DFT results

Formula, Symmetry, System, Method, Remark, Result, expt.
NbNO(110) slab, "I4_1md, No. 109", 5.6 Å slab, HSE06@PBE, -, calculated smallest direct gap 3.352 eV, "NbNO (P21/c): optical gap = 2.1 eV (at an unstated temperature, on a film)"
ZrN, P63/mmc, -, GGA-PBE, -, lattice constant a 3.193 Å; lattice constant c 5.493 Å; density 7.207 g/cm³; mean distance to the nearest neighbour 2.299 Å; shortest distance between two atoms 2.299 Å, "ZrN (cubic, Fm-3m): density = 7.3 g/cm³ (293 K)"
ZrNbC2, R-3m, -, GGA-PBE, -, density of states within about 0.4 eV of the Fermi level 0.315 states/eV per atom, -
GeAsSe, "Pnna, No. 52", "freestanding sheet, 3-layer slab", PBEsol+D3(BJ), -, electron affinity 3.69 eV, -
Ge3C(11-20) slab, "P6_3mc, No. 186", 3.7 Å slab, GGA-PBEsol, -, electron affinity 3.96 eV, -
Ni3Sn2, Pnma, "(001) surface, 12.3 Å film", GGA-PBE, -, density of states within about 0.2 eV of the Fermi level 0.669 states/eV per atom, -
Heusler MnCo2Si(110) slab, -, 7.9 Å slab, GGA-PBEsol, -, mean distance to the nearest neighbour 2.350 Å; distance between the film's outermost nuclei 6.117 Å; shortest distance between two atoms 2.290 Å, -
BaSrZrTiO6, "I-4, No. 82", -, MACE-MPA-0+D3(BJ) (machine-learned potential), -, formation energy -3.40 eV/atom, -
AuAlSe2, Pmn21, "sheet, 2 layers", PBE+D3, -, ionization potential 4.86 eV, -
LuOs3B2, "P6/mmm, No. 191", "Ru_Os center, sublattice concentration 1/18", GGA-PBEsol, -, substitution energy -0.34 eV, -
In2Te5, "I4/m, No. 87", -, PET-OMat-S (machine-learned potential), -, elastic constant C44 16.22 GPa; highest zone-centre vibration of the computed cell 178.7 cm⁻¹; Poisson's ratio (Hill average) 0.138; longitudinal speed of sound in a polycrystal 2.470 km/s; transverse speed of sound in a polycrystal 1.601 km/s; elastic Debye temperature 157.0 K, -
LaFeGe3(100) slab, "I4mm, No. 107", 4.3 Å slab, GGA-PBEsol, -, magnetic moment 0.46 μB/atom, -
MgCdZn2O4(010) slab, "Cm, No. 8", 8.3 Å slab, PBE+D3(BJ), doubtful: it includes the strain energy of another functional's geometry, surface energy 1.17 J/m2, -
MoTe2, P21/m, -, PBE+D3(BJ), -, mean spacing of the layers 6.575 Å, -
2H-WS2, -, "Sb_S center, biaxial ε∥ = +2.4% on (0001), doping level 1/16", r²SCAN+rVV10, "doubtful: the moment doesn't fit the electron count, so bands are partly filled on this k-mesh", net spin moment of the cell 0.688 μB; largest spin moment on one atom 0.105 μB, -
Zn2SeS, "P-4m2, No. 115", "Li_i⁰ center, referenced to the elemental phases, 32 atoms per supercell, biaxial ε∥ = +2% in (001)", GGA-PBE, doubtful: it includes the strain energy of another functional's geometry, formation energy 0.95 eV, -